Calculated properties

Calculations on β-Ge₃N₄ (-1.5% (0001) biaxial strain) with CHGNet 0.3.0+D3(BJ) (machine-learned potential) yield a volume of 12.3 Å3/atom.

Calculations on RhCo (R-3m) (+3% biaxial strain in the (0001) plane) with DFT (PBE) (remark: doubtful) yield a strain energy per atom of 29.41 meV per atom.

With r2SCAN meta-GGA, we obtain for monoclinic N3 Ru2 Ta4 (C2/m, No. 12) (+1.5% (001) biaxial strain) a maximum first-shell bond length around ruthenium of 2.243 angstrom and a lattice strain perpendicular to the (001) planes of -1.435 %.

With optB88-vdW, we obtain for tetragonal O2 Zr1 (P4₂/nmc, No. 137) (under 7.5 GPa) a lowest zone-centre optic mode frequency (negative when imaginary) of 146.6 cm-1.

Calculations on monoclinic Al2 Ga2 O8 Si1 (C2/m, No. 12) (-0.8% (001) biaxial strain) with PET-MAD-S 1.6 (machine-learned potential) yield a volume of 9.8 Å3/atom.

Calculations on trigonal N4 Sn3 (P31c, No. 159) with AM05 yield a volume of 17.0 Å3/atom.

Calculations on hexagonal Pd1 Pt1 Si1 (P6̄2m, No. 189) (-1% (0001) biaxial strain) with DFT (PBE) yield a lattice parameter a of 6.396 angstrom, a cell length c of 3.718 angstrom, a calculated density of 12.46 g/cm^3, an average nearest-neighbor distance of 2.442 angstrom, a minimum first-shell coordination distance d_min of Pd of 2.526 angstrom and a maximum first-shell bond length around palladium of 2.904 angstrom.

Calculations on tetragonal O6 Pb2 Sn1 Ti1 (P4mm, No. 99) (ε_[110] = +2%, uniaxial) with rVV10 (remark: doubtful) yield an applied uniaxial stress (σ > 0 for tension) of 2.233 GPa.

With r2SCAN+rVV10, we obtain for monoclinic ordered W₀.₅Mo₀.₅Se₁.₇₅Te₀.₂₅ (Cm, No. 8) (+1.5% (100) biaxial strain) a maximum first-shell bond length around selenium of 2.554 angstrom and a lattice strain perpendicular to the (100) planes of -0.714 %.

Calculations on monoclinic Cu2 H2 O1 S1 (Pm, No. 6) (ε_[010] = -2.4%, uniaxial) with DFT (PBE) yield a strain energy per atom of 1.090 meV per atom and an applied uniaxial stress (σ > 0 for tension) of -1.195 GPa.

As measured, VIr (P4/mmm) has a volume of 13.79 Å³/atom (diffraction). Calculations on L10 VIr with r2SCAN meta-GGA yield a volume of 13.7 Å3/atom.

Calculations on monoclinic Ge1 Mg1 N4 Sn2 (C2, No. 5) (+4.5% shear deformation between [001] and [010]) with HSE06@PBE yield a calculated Eg of 1.52 eV.

Calculations on Co3NiSi8 (I4/mmm) with PET-OMat-S (machine-learned potential) yield a volume of 12.8 Å3/atom.

With DFT (PBE), we obtain for cubic Ge1 O6 Sr2 Zr1 (Fm3̄m, No. 225) a calculated lowest direct bandgap of 4.177 eV.

Calculations on trigonal Ni5 Te8 (P3̄m1, No. 164) ((112̄0)-plane biaxial strain: +1.6%, cell clamped out of plane) with DFT (PBE) yield an average nearest-neighbor distance of 2.628 angstrom, a minimum first-shell coordination distance d_min of Te of 2.613 angstrom and a maximum first-shell bond length around tellurium of 2.690 angstrom.

With PET-OMat-S (machine-learned potential), we obtain for orthorhombic Co1 Fe2 Ni4 Pt1 (Pmmm, No. 47) a bulk modulus B of 180 GPa.

With SevenNet-0 (machine-learned potential), we obtain for trigonal Cu1 Pd1 Sn2 (P3̄m1, No. 164) a C44 of 30.28 GPa and a Voigt-Reuss-Hill Poisson ratio ν_VRH of 0.420.

Measurements on AuBr (P42/ncm) find a volume of 28.02 Å³/atom (diffraction). Calculations on AuBr (P42/ncm) with PBE+D3(BJ) yield a volume of 27.6 Å3/atom.

Calculations on trigonal Pb2 S6 Ti1 (P3̄m1, No. 164) (-0.75% (0001) biaxial strain) with PBE+D3(BJ) yield a volume of 21.8 Å3/atom.

Calculations on hexagonal ordered Na₀.₅Li₀.₅S (P6̄m2, No. 187) with HSE03 yield a calculated Eg of 2.01 eV.

Calculations on orthorhombic O6 Si2 Ti1 (C222, No. 21) (-1% (001) biaxial strain) with r2SCAN0 yield a calculated lowest direct bandgap of 7.059 eV.

With GFN1-xTB (tight binding), we obtain for monoclinic N4 Si2 Zr1 (Pm, No. 6) ([010] axis strained by -3.6%, remaining dimensions unchanged) a calculated Eg of 1.02 eV.

In the lab, unstrained O2 Si1 (P42/mnm) shows an optical gap of 8.75 eV (single crystal, 290 K, optical absorption threshold). With HSE06 hybrid DFT, we obtain for monoclinic O2 Si1 (C2/c, No. 15) (ε_[010] = -4.5%, uniaxial) a calculated lowest direct bandgap of 7.623 eV.

With DFT-LDA, we obtain for tetragonal Co3 S1 Se2 (P4/nmm, No. 129) (remark: doubtful) a DOS near EF (about ±0.4 eV) of 1.000 states/eV per atom and a spin polarization near the Fermi level of 6.15 %.

As measured, Cs1 I3 Sr1 (Cmcm) has a density of 4.25 g/cm³ (single crystal, Eu-doped). Calculations on cubic Cs1 I3 Sr1 (Pm3̄m, No. 221) with DFT (PBEsol) yield a calculated density of 3.937 g/cm^3, an average nearest-neighbor distance of 3.427 angstrom, a lattice parameter a of 6.330 angstrom and an avg. NN distance at the Sr site (6 neighbors) of 3.165 angstrom.

With HSEsol, we obtain for HfTi2VO8 (Pm) (+2.4% uniaxial strain along [100]) a calculated Eg of 2.72 eV.

With r2SCAN meta-GGA, we obtain for cubic NaTaO₃ (Pm3̄m, No. 221) (+1% (001) biaxial strain) (remark: doubtful) a mh* (harmonic average over directions) of 1.609 mₑ.

Calculations on tetragonal Cu1 S1 (P4₂/mmc, No. 131) with PBEsol+D3(BJ) yield a DOS near EF (about ±0.2 eV) of 0.389 states/eV per atom and a mean Fermi velocity ⟨vF⟩ of 6.303 10⁵ m/s.

With PBE+U, we obtain for monoclinic Al1 O4 Ta1 (Cm, No. 8) (constrained to the VTaO₄ lattice) (remark: doubtful) a mh* (harmonic average over directions) of 1.226 mₑ.

Calculations on RuCoNi2 (F-43m) with SevenNet-l3i5 (machine-learned potential) yield a formation enthalpy of 0.18 eV/atom.

With mBJ, we obtain for rhombohedral ordered In₀.₆Ga₀.₂Al₀.₂N (R3m, No. 160) a mh* (harmonic average over directions) of 0.464 mₑ.

With DFT-LDA, we obtain for ScGa2PO7 (Cm) (+1.5% uniaxial strain along [010]) a maximum first-shell bond length around phosphorus of 1.563 angstrom and a mean lateral strain ε_lat of -0.375 %.